First-principles data

beta-MoB (Cmcm) | HSEsol | V/N 10 Å^3/atom [experiment: MoB (I41/amd): volume = 10.23 Å³/atom (diffraction)]
tetragonal BeMgGeTe$_{4}$ (#82) | WC | V/N 29 Å^3/atom
cubic Ta$_{3}$Ir (#223) | BEEF-vdW | V/N 17 Å^3/atom
cubic CaLi$_{2}$ (#227) | LDA | V/N 26 Å^3/atom [experiment: volume = 28.94 Å³/atom (diffraction)]
SiP (R-3m) | LDA | V/N 19 Å^3/atom [experiment: SiP (Cmc21): volume = 20.64 Å³/atom (293 K, diffraction)]
monoclinic MgAuZn (#6) | HISS | V/N 17 Å^3/atom
Ta$_{3}$AlC$_{2}$ MAX phase, +1% [0001] uniaxial strain | r2SCAN+SOC | V/N 13 Å^3/atom [experiment: unstrained Ta3AlC2 (P63/mmc): volume = 13.32 Å³/atom (293 K, diffraction)]
NaRhSSe (R3m) | LDA | V/N 18 Å^3/atom
tetragonal TiPtAu (#129) | SG4 | V/N 16 Å^3/atom
cubic Ag$_{3}$Te (#221) | HSE06 | V/N 20 Å^3/atom
cubic MnRu$_{2}$Bi (#225) | SevenNet-0 (machine-learned potential) | V/N 16 Å^3/atom
tetragonal Zr$_{2}$HfGeO$_{8}$ (#82) | vdW-DF2 | V/N 12 Å^3/atom
monoclinic Mo$_{2}$H (#12) | r²SCAN | V/N 11 Å^3/atom
monoclinic Nb$_{4}$Ni (#12) | MACE-MPA-0 (machine-learned potential) | V/N 17 Å^3/atom
tetragonal Cs$_{3}$KS$_{2}$ (#115) | PET-OMAD-S (machine-learned potential) | V/N 41 Å^3/atom
full-Heusler ScNi$_{2}$Sn | optB86b-vdW | V/N 15 Å^3/atom [experiment: volume = 15.10 Å³/atom (diffraction)]
tetragonal Sn$_{2}$Pb$_{4}$SiO$_{8}$ (#119) | GGA-PBEsol | V/N 19 Å^3/atom
monoclinic Zn$_{5}$S$_{4}$Se (#8) | GGA-PBEsol | V/N 20 Å^3/atom
Br2ICl (C2/m), +3% biaxial strain in the (001) plane | r2SCAN+D3(BJ) (remark: doubtful: it relaxed to a cell whose proportions differ from the given one's by over 8%) | V/N 34 Å^3/atom
KRbMg3GeP4 (P2), +2.4% uniaxial strain along [001] | r²SCAN | V/N 26 Å^3/atom
tetragonal Ca$_{2}$IrZnC (#123) | vdW-DF-cx | V/N 19 Å^3/atom
L12 FePd$_{3}$ (#221), +3% (110) biaxial strain | GGA-PBEsol | V/N 15 Å^3/atom
orthorhombic PtAg (#70) | GGA-PBEsol | V/N 16 Å^3/atom
infinite-layer CaCuO$_{2}$, +0.8% (110) biaxial strain | MS2 | V/N 12 Å^3/atom
LiTi2IO6 (R3) | GGA-PBEsol | V/N 11 Å^3/atom
MoNiCu2 (P4mm) | r2SCAN-L | V/N 12 Å^3/atom
monoclinic Al$_{4}$N$_{3}$P (#6), -1.5% (001) biaxial strain | r²SCAN | V/N 12 Å^3/atom
tetragonal KAlSiO$_{4}$ (#82), +3.6% (110) biaxial strain | r²SCAN | V/N 16 Å^3/atom [experiment: unstrained KAlSiO4 (P63): volume = 14.32 Å³/atom (diffraction)]
tetragonal Sc$_{2}$MnAgC (#123), +1% [001] uniaxial strain | HSE06 | V/N 17 Å^3/atom
orthorhombic GeSi (#45) | r²SCAN | V/N 20 Å^3/atom
rhombohedral CaPt$_{5}$Bi$_{6}$ (#155) | HSE06 | V/N 25 Å^3/atom
tetragonal Y$_{2}$ZnIn (#123), -2.4% [001] uniaxial strain | GGA-PBEsol | V/N 23 Å^3/atom